Simulation summary

| Formula | Symmetry | lab value | Theory | Result |
|---|---|---|---|---|
| La2PbBi | R-3m | - | r²SCAN+rVV10 | crystallographic density D_x 7.98 g/cm^3; E_hull (compound itself excluded from the hull) 96 meV atom⁻¹; cohesive energy per atom 4.48 eV atom⁻¹; electronic DOS g(E_F) 0.74 per eV per atom |
| YI3 | R-3 | volume 42.23 Å³/atom (293 K, diffraction) | r²SCAN+rVV10 | average volume per atom 42.2 Å³/atom |
| 2Ha-TaSe2 | - | - | r²SCAN+rVV10 | formation energy per atom -0.94 eV atom⁻¹ |
| Sc5N7 | P4/mmm | - | r²SCAN+rVV10 | K_0 130 GPa |